| compound | space group | system | theory | remark | result | measured |
|---|---|---|---|---|---|---|
| NaBaTiBiO6 | F-43m, No. 216 | at 3 GPa | DFT-PBE | - | average volume per atom 13.4 A^3/atom | - |
| Li2PbHfSe4 | Pmm2, No. 25 | - | HSE06@PBE | - | theoretical smallest direct gap 1.302 eV | - |
| Li2TaNbO6 | R3, No. 146 | - | DFT-PBEsol | - | theoretical energy gap 3.48 eV | - |
| Pd2GeSi | P4/mmm, No. 123 | - | MACE-MPA-0 (machine-learned potential) | doubtful: it relaxed to a cell whose proportions differ from the given one's by over 8%; without LO-TO splitting | highest phonon wavenumber at q = 0 (without LO–TO splitting) 277 cm-1 | - |
| MgLa2TiO6 | P4/mmm, No. 123 | - | SevenNet-l3i5 (machine-learned potential) | - | average volume per atom 12.2 A^3/atom | MgLa2TiO6 (P21/c): volume 12.10 Å³/atom (diffraction) |
| ZnCdGeSiO6 | R3, No. 146 | +2% uniaxial strain along [0001] | DFT-PBEsol | - | energy relative to the unstrained structure 1.962 meV/atom; uniaxial tensile stress (negative in compression) 3.200 GPa | - |
| Bi3SbTe6 | - | nanosheet, +2% uniaxial strain along a shortest lattice vector | optB86b-vdW | - | electron affinity 4.75 eV | - |
| Ta3AlC | Pm-3m, No. 221 | - | SevenNet-l3i5 (machine-learned potential) | - | ΔHf -0.36 eV/atom | - |